Q: What does hybrid DFT (HSE06) give for GaCdLiF<sub>6</sub> (space group P-31c, #163)?
A: The computed electronic band gap is 6.85 eV.

Task: estimate the hybrid DFT (HSE06) result for In<sub>2</sub>SiF<sub>8</sub> (space group C2/m, #12).
Answer: computed electronic band gap 3.23 eV

Q: What does DFT (r2SCAN) give for Np<sub>2</sub>CsF<sub>8</sub> (space group C2/m, #12)?
A: The computed electronic band gap is 0.00 eV.

Q: What does GW (G0W0@r2SCAN) give for CdZn4S5 (space group P3m1)?
A: The computed electronic band gap is 2.84 eV.
When CdZn4S5 (alloy, F-43m) is measured, the band gap is 3.25 eV (film, 190 nm, optical absorption).

Task: estimate the hybrid DFT (HSE06) result for Cu<sub>2</sub>GdCeO<sub>2</sub>Te<sub>2</sub> (space group P4mm, #99).
Answer: computed electronic band gap 2.17 eV

Task: estimate the DFT (r2SCAN) result for Ni<sub>4</sub>Co<sub>3</sub>Fe<sub>2</sub> (space group C2/m, #12).
Answer: computed electronic band gap 0.00 eV

Task: estimate the DFT (r2SCAN) result for Rh<sub>6</sub>CrSc (space group P4/mmm, #123).
Answer: computed electronic band gap 0.00 eV

Task: estimate the hybrid DFT (HSE06) result for SnZnO<sub>3</sub> (space group Pnma, #62).
Answer: computed electronic band gap 3.09 eV
In experiments on SnZnO3 (R-3), the band gap is 3.7 eV (powder, optical absorption).

Q: What does hybrid DFT (HSE06) give for Gd3UO4Br4 (space group Amm2)?
A: The computed electronic band gap is 2.13 eV.

Q: What does hybrid DFT (HSE06) give for NaAg2AsCl6 (space group R3, No. 146)?
A: The computed electronic band gap is 4.12 eV.

Q: What does DFT (r2SCAN) give for Ir<sub>4</sub>Ba<sub>2</sub>Si<sub>5</sub> (space group Cmcm, #63)?
A: The computed electronic band gap is 0.39 eV.

Task: estimate the DFT (r2SCAN) result for AlY (space group Pbcm, #57).
Answer: computed electronic band gap 0.00 eV